Calculated properties

AgPd₃Ta₂ (P4mm); LAK; DOS near EF (about ±0.2 eV) 0.551 states/eV per atom
TaGe (Pnma); HSE06; DOS near EF (about ±0.2 eV) 0.524 states/eV per atom
Pd₇V (I4/mmm), under uniaxial strain of -1% in the [110] direction; PBEsol; DOS near EF (about ±0.2 eV) 1.038 states/eV per atom; E_strain 1.187 meV atom⁻¹; σ (uniaxial, tension positive) -2.479 GPa
SnSe (Fmm2), pressurized to 3 GPa; HSE06; DOS near EF (about ±0.2 eV) 0.065 states/eV per atom
WTi2S5Te (P3m1); r²SCAN+D3(BJ); DOS near EF (about ±0.2 eV) 0.505 states/eV per atom; spin polarization ratio near the Fermi energy -0.97 %; highest spin moment of any atom 0.132 μB
alpha-W, under uniaxial strain of +2.25% in the [110] direction; r2SCAN; DOS near EF (about ±0.2 eV) 0.404 states/eV per atom; average Fermi velocity 8.461 10⁵ m/s; orientationally averaged unscreened plasma frequency 7.405 eV; direction-averaged ρλ 9.092 10⁻¹⁶ Ω m²; σ (uniaxial, tension positive) 7.981 GPa [experiment: W (Im-3m): product of resistivity and mean free path = 10.1 10⁻¹⁶ Ω m² (film, by Fuchs' model, Fuchs-Sondheimer fit of resistivity against thickness); unstrained W (Im-3m): plasma energy = 6.41 eV (Drude fit by eye to infrared optical constants)]
WVS₄ (Amm2); BEEF-vdW; DOS near EF (about ±0.2 eV) 0.225 states/eV per atom; spin polarization ratio near the Fermi energy -64.23 %; highest spin moment of any atom 0.907 μB
GaTi₃ (Pm3̄n); SG4; DOS near EF (about ±0.2 eV) 1.204 states/eV per atom